crystal & symmetry & system & method & remark & result & lab value \\
\hline
Bi2PdZr6 & P-62m, #189 & - & r2SCAN & - & bulk modulus B_0 114 GPa & - \\
Nb3Dy2Si4 & P2_1/c, #14 & - & r2SCAN & 4f levels left out & calculated E_gap 0.00 eV & - \\
BiGaO3 & Pcca & (012) surface & r²SCAN+rVV10 & - & E_surf 0.85 J/m² & - \\
Sn5Se7 (100) & C2/m, #12 & - & r2SCAN & - & E_surf 0.14 J/m² & - \\
luzonite-type In0.25Ga0.75P (210) & - & - & r²SCAN+rVV10 & - & E_surf 1.20 J/m² & - \\
SrAu2O4 & I41/a & - & r²SCAN+U & - & atomic volume 14.0 Å^3/atom & volume = 13.88 Å³/atom (diffraction) \\
SnTi4O10 & P-1, #2 & - & r2SCAN & - & ε_inf 6.11; min ω_opt(Γ) -97 cm^-1; maximum zone-center phonon frequency with LO-TO splitting 809 cm^-1 & - \\
scheelite-type LuPO4 & - & - & HSE06 & - & E_form -3.05 eV atom⁻¹ & LuPO4 (I41/amd): formation enthalpy = -1956 kJ/mol (powder, 298.15 K, oxide-melt solution calorimetry) \\
Ni2Mg3La4 & P2/m, #10 & - & r²SCAN+rVV10 & - & bulk modulus B_0 39 GPa & - \\
Al3Pd2Ti (103) & P4/mmm, #123 & - & r2SCAN & - & E_surf 1.52 J/m² & - \\
Ga3In2P3S3 (010) & Pmm2, #25 & - & the study of adsorption in HSE06+D4 (starting from r²SCAN's structures) & - & adsorption energy E_ads of CO calculated using HSE06 with the D4 dispersion correction -0.52 eV & - \\
Ni3LiO4 & C2/m, #12 & - & r²SCAN+U & - & atomic volume 8.8 Å^3/atom & - \\